Sc2Re3Si4 (P41212): calculated and measured properties

Volume
- experiment: 15.04 Å³/atom (diffraction)
- calculated, r²SCAN: 14.98 Å³/atom